DFT results

HSE03 gives alpha-cadmium sulfate a calculated smallest direct gap of 5.289 eV.

LDA predicts that hexagonal BrIn2Sb (P-6m2, No. 187) (P = 1.5 GPa) has a density of states within about 0.2 eV of the Fermi level of 0.333 states/eV per atom.

GGA-PBEsol predicts that InGaSbAs (Cm) has a volume of 28.5 Å³/atom.

PET-MAD-S 1.6+D3(BJ) (machine-learned potential) gives trigonal Al2InNP2 (P3m1, No. 156) a lowest optical phonon at the zone centre (negative if imaginary) of 70.82 cm⁻¹.

PET-OMAD-S (machine-learned potential) predicts that trigonal ordered Mg0.5Zn0.5O (P3m1, No. 156) (uniaxial strain ε = -1% along [1-100]) has a volume of 11.8 Å³/atom.

PET-OMAD-S (machine-learned potential) predicts that monoclinic AsIn6P5 (Pm, No. 6) has a shear modulus (Hill average) of 30.59 GPa and a Young's modulus (Hill average) of 78.98 GPa.

GGA-PBE gives hexagonal GdH3O3 (+1% (0001) biaxial strain, out-of-plane dimension fixed) a largest spin moment on one atom of 6.793 μB, an energy relative to the unstrained cell of 0.347 meV/atom and a mean in-plane stress, positive in tension of 1.252 GPa.

PET-OMat-S (machine-learned potential) gives hcp cobalt (-1.6% (0001) biaxial strain) a volume of 10.5 Å³/atom. When unstrained Co (P63/mmc) is measured, the volume is 11.07 Å³/atom (diffraction).

r²SCAN gives monoclinic Cr2F5 (chromium(II,III) fluoride) (C2/c, No. 15) (ferromagnetically ordered) (remark: doubtful: it includes the strain energy of another functional's geometry) a formation energy of -2.92 eV/atom.

GGA-PBE gives orthorhombic ordered Ga0.5Al0.5As (Pmn2_1, No. 31) a volume of 23.6 Å³/atom.

r²SCAN+rVV10 gives trigonal S3TaTeW (P3m1, No. 156) a formation energy of -0.87 eV/atom.

MACE-MPA-0 (machine-learned potential) gives Mg2PCl (R3m) (+1.2% biaxial strain in the (0001) plane) a lowest optical phonon at the zone centre (negative if imaginary) of 60.17 cm⁻¹.

PBEsol+D3 predicts that rock salt silver bromide (Fm-3m, No. 225) (P = 1 GPa) has a volume of 21.8 Å³/atom. When AgBr (Fm-3m) at ambient pressure is measured, the volume is 24.04 Å³/atom (diffraction).

GGA-PBEsol predicts that orthorhombic LaGaO3 (lanthanum gallate) (Imma, No. 74) (-0.75% (010) biaxial strain) has a lattice constant a of 5.425 Å, a lattice constant b of 7.790 Å, a lattice constant c of 5.489 Å, a density of 7.347 g/cm³, a mean distance to the nearest neighbour of 2.046 Å and a shortest distance from La to its first shell of neighbours of 2.367 Å. Measurements on unstrained LaGaO3 (perovskite, Pnma) find a density of 7.208 g/cm³ (from unit-cell volume).

GGA-PBE predicts that monoclinic Mo2NbSe4 (C2/m, No. 12) (remark: doubtful: it includes the strain energy of another functional's geometry) has a formation energy of -0.49 eV/atom.

PET-OMAD-S (machine-learned potential) predicts that orthorhombic O6Pb2SnTi (Amm2, No. 38) (+0.5% (001) biaxial strain) has an energy relative to the unstrained cell of 0.423 meV/atom and a mean in-plane stress, positive in tension of 1.024 GPa.